1. double perovskite strontium yttrium tantalate, Ru substitutional on Ta, 1 in every 4 substituted: PBE0 calculated widest gap near the Fermi level 3.774 eV, calculated gap between filled and empty levels 3.774 eV, net spin moment of the cell 3 μB; vs measured: undoped Sr2YTaO6 (P21/c): band gap 4.7 eV (powder, diffuse reflectance)
2. AgLaSb in P6₃/mmc, hexagonal, Si substitutional on Sb, 1 in every 12 substituted: r²SCAN (remark: doubtful) substitution energy 1.23 eV
3. PdNb₂ in P4/nmm, tetragonal: r2SCAN+SOC density of states within about 0.4 eV of the Fermi level 0.791 states/eV per atom
4. Ta2Mo5 in R-3m, (10-11) surface, 7.6 Å film: r2SCAN+SOC density of states within about 0.2 eV of the Fermi level 0.847 states/eV per atom
5. Rb2KPdF6 in I4/m, neutral F vacancy (2-fold site), 30-atom cell, from the pure elements: r2SCAN+rVV10 defect formation energy 2.92 eV
6. CaYAuGe in F-43m, Al substituting for Ge, 1 in 8: PBEsol substitution energy 0.72 eV
7. Pd₂Te₂SeS in P3m1, trigonal, ultrathin sheet, layer count 2: HISS calculated band gap 0.00 eV
8. Cu₂MgSiTe₄ in Pmn2₁, orthorhombic: MACE-MPA-0 (machine-learned potential) energy of formation -0.30 eV/atom
9. ScCa₂O₃ in Immm, orthorhombic, (001) surface plane, t_film = 19.7 Å: r²SCAN calculated band gap 0.00 eV
10. AuAgS in P2₁/m, monoclinic, P substitutional on S, 1 in every 12 substituted: SG4 (remark: doubtful: it includes the strain energy of another functional's geometry) substitution energy 0.88 eV
11. Li₈AuCu in I4₁/a, tetragonal: HSE06 density of states within about 0.4 eV of the Fermi level 0.318 states/eV per atom
12. Al₂CuCo₃ in P4mm, tetragonal, neutral missing Al atom (next to 4 Al, 6 Co and 4 Cu), 24 atoms/cell: PBEsol (remark: doubtful) net spin moment of the cell 10.29 μB
13. TlI3 in Pnma: PBEsol volume 38.3 Å³/atom
14. MgFe2 in P63/mmc: r2SCAN+rVV10 volume 14.3 Å³/atom
15. CuZr₄Se₄S₄ in F4̄3m, cubic, (001) surface plane, t_film = 15.6 Å: HSEsol work function 4.60 eV
16. Cu₄ScY₅ in P4/mmm, tetragonal, neutral antisite Sc on the Cu sublattice (site 1 of 2), 40-atom supercell, elemental reference states: LDA (remark: doubtful: it includes the strain energy of another functional's geometry) defect formation energy 1.12 eV